DFT results

YNb2B6 in P6/mmm was studied in MACE-MPA-0 (machine-learned potential), where its isotropic shear modulus μ (Hill approximation) equals 199.8 GPa, its Young's modulus (Voigt–Reuss–Hill average) equals 477.1 GPa, its c11 equals 508.3 GPa, its c12 equals 95.08 GPa, its c13 equals 162.8 GPa and its c33 equals 484.0 GPa.
vanadium hemicarbide (V2C) in R-3m was studied in DFT (r2SCAN), where its formation enthalpy equals -0.50 eV per atom. Measurements on V2C (phase not stated) find a formation enthalpy of -147.28 kJ/mol (298 K).
Within DFT (PBEsol), AgCs2GaF6 in P-3m1 is found to have an isotropic shear modulus μ (Hill approximation) of 7.51 GPa, a Young's modulus (Voigt–Reuss–Hill average) of 19.37 GPa, a c11 of 28.37 GPa, a c12 of 9.72 GPa and a c13 of 1.08 GPa.
Sc2HfN3 in I4/mmm was studied in SevenNet-l3i5 (machine-learned potential), where its bulk elastic modulus equals 230 GPa.
BaTiMnBi2O in Pmmm was studied in DFT (r2SCAN) (remark: doubtful), where its V/N equals 24.3 Å³/atom.
Nb4GePN2 in P-6m2 was studied in hybrid DFT (HSE06), where its density of states within about 0.2 eV of the Fermi energy equals 0.398 states/eV per atom.
Within GFN1-xTB (tight binding), zinc-blende aluminium arsenide in F-43m is found to have a V/N of 21.7 Å³/atom. Measurements on it find a volume of 22.67 Å³/atom (diffraction).
Hf3Se5Te in R3 was studied in r2SCAN+D3(BJ), where its V/N equals 26.4 Å³/atom.
Co10TiAl in Imm2 was studied in DFT (PBEsol), where its V/N equals 10.8 Å³/atom.
Within PET-OMat-S (machine-learned potential), W2IrRh5 in Amm2 is found to have a formation enthalpy of -0.32 eV per atom.
Cs2KZrOF5 in I4mm was studied in DFT (r2SCAN), where its computed minimum direct energy gap equals 5.667 eV.
Within OFR2, TaRh2 in Cmmm is found to have a density of states within about 0.2 eV of the Fermi energy of 0.490 states/eV per atom.
Sc3Ru2Ni in P4/mmm was studied in mBEEF, where its density of states within about 0.4 eV of the Fermi energy equals 0.495 states/eV per atom.
Within hybrid DFT (HSE06), TiRh3 in Pm-3m ([111] axis strained uniaxially by -3%) is found to have a V/N of 13.5 Å³/atom. Experiment gives unstrained TiRh3 (Pm-3m) a volume of 13.96 Å³/atom (diffraction).
Within MN12-SX, In2Ge2Te7 in Fd-3m is found to have a computed E_gap of 0.00 eV.
Within PET-MAD-S 1.6 (machine-learned potential), Zr2Sb2S in I4/mmm (remark: doubtful: it relaxed to a cell whose proportions differ from the given one's by over 8%) is found to have a lowest zone-center optical phonon frequency (negative if imaginary) of 55.56 1/cm.
Ta2Co in I4/mcm (-1% biaxial strain in the (110) plane) was studied in DFT (PBEsol), where its V/N equals 14.9 Å³/atom. In the lab, unstrained Ta2Co (I4/mcm) shows a volume of 15.49 Å³/atom (diffraction).
Within DFT (LDA), Ag3InSnBi in R3 (remark: doubtful) is found to have a density of states within about 0.2 eV of the Fermi energy of 0.311 states/eV per atom.
Within MACE-MPA-0 (machine-learned potential), YRu2GaSi in I4mm is found to have a c44 of 41.93 GPa, a VRH Poisson's ratio of 0.296, an isotropic aggregate VP of 4.950 km/s, a transverse acoustic velocity vT in polycrystalline form of 2.662 km/s and a Debye temperature (elastic) of 339.5 K.
Within DFT (LDA), Al3B3P4As2 in P3m1 is found to have a formation enthalpy of -0.16 eV per atom.
Within PET-MAD-S 1.6 (machine-learned potential), TaV5C3 in R3 (remark: without LO-TO splitting) is found to have a highest-frequency Γ mode without LO–TO splitting of 739 1/cm.
TlO in I4/mmm was studied in DFT (PBEsol), where its computed E_gap equals 0.00 eV.
Within DFT (r2SCAN), Zr8Pt2AgAu in I4/mmm is found to have a density of states within about 0.4 eV of the Fermi energy of 0.593 states/eV per atom, a frequency of the highest optical mode at Γ in the computed cell of 232.7 1/cm and a formation energy referenced to the P4/mmm phases of Zr4PtAg and Zr4PtAu of -1.591 meV atom⁻¹.
Within r2SCAN+rVV10, SnCO2Cl in C2/m (remark: doubtful) is found to have a CBM effective mass of 4.08 m_e.